{"formula": "Ag2ZnGeS2Se2", "sg": "Fmm2", "xc": "EV93", "theoretical smallest valence-to-conduction band gap at the same k-point [eV]": 0.583}
{"formula": "InAl3P3As", "sg": "Pmm2", "case": "on the lattice of GaAl3P3As", "xc": "mBJ", "theoretical smallest valence-to-conduction band gap at the same k-point [eV]": 2.170}
{"formula": "Sn2HfSiO8", "sg": "Cmm2", "xc": "r2SCAN-L", "theoretical smallest valence-to-conduction band gap at the same k-point [eV]": 2.417}
{"formula": "CaBeSbH", "sg": "P3m1", "xc": "AM05", "theoretical smallest valence-to-conduction band gap at the same k-point [eV]": 1.756}
{"formula": "strontium zincate (SrZnO2)", "sg": "R-3m", "case": "(0001) plane strained biaxially by +2.4%", "lab value": "SrZnO2 (Pnma): band gap = 3.95 eV (nanostructure, optical absorption edge)", "xc": "HLE17", "theoretical smallest valence-to-conduction band gap at the same k-point [eV]": 3.634}
{"formula": "CsKNaSb", "sg": "P-3m1", "xc": "HSE06 hybrid DFT", "theoretical smallest valence-to-conduction band gap at the same k-point [eV]": 0.966}
{"formula": "otavite (cadmium(II) carbonate)", "sg": "R-3c", "xc": "GGA-PBEsol", "theoretical smallest valence-to-conduction band gap at the same k-point [eV]": 3.694}
{"formula": "SrZn2PbTeSe3", "sg": "Pm", "xc": "DFT-LDA", "theoretical smallest valence-to-conduction band gap at the same k-point [eV]": 1.320}
{"formula": "BaTiP2S8", "sg": "P-3", "case": "(0001) plane strained biaxially by +4.5%, remaining dimensions unchanged", "xc": "HSE06 hybrid DFT", "theoretical smallest valence-to-conduction band gap at the same k-point [eV]": 1.720}
{"formula": "wurtzite zinc monosulfide", "sg": "P6_3mc", "lab value": "band gap = 3.91 eV (2H, 2 K, gap at Gamma)", "xc": "SG4", "theoretical smallest valence-to-conduction band gap at the same k-point [eV]": 2.212}
{"formula": "Cs2SrF4", "sg": "I4/mmm", "case": "(001) plane strained biaxially by +1%", "xc": "TASK", "theoretical smallest valence-to-conduction band gap at the same k-point [eV]": 9.205}
{"formula": "zinc-blende Si0.5Ge0.5", "case": "uniaxial strain ∥ [110]: +0.75%", "xc": "PBE0", "theoretical smallest valence-to-conduction band gap at the same k-point [eV]": 3.284}
{"formula": "HfS3", "sg": "P21/m", "case": "-3% uniaxial strain along [010]", "lab value": "HfS3 (monoclinic ZrSe3-type, P21/m): smallest direct gap = 2.3 eV (nanostructure, UV-vis-NIR absorption)", "xc": "MN15-L", "theoretical smallest valence-to-conduction band gap at the same k-point [eV]": 1.399}
{"formula": "Sr5MgS6", "sg": "C2/m", "case": "uniaxial strain ∥ [010]: +1.2%", "xc": "DD-r2SCANH", "theoretical smallest valence-to-conduction band gap at the same k-point [eV]": 4.818}
{"formula": "NaAgAl2S4", "sg": "I-4", "xc": "PBEsol+D3(BJ)", "theoretical smallest valence-to-conduction band gap at the same k-point [eV]": 2.508}
{"formula": "Be4Si3CN8", "sg": "C2", "case": "uniaxial strain ∥ [001]: -3.6%", "xc": "HSE06 hybrid DFT", "theoretical smallest valence-to-conduction band gap at the same k-point [eV]": 4.981}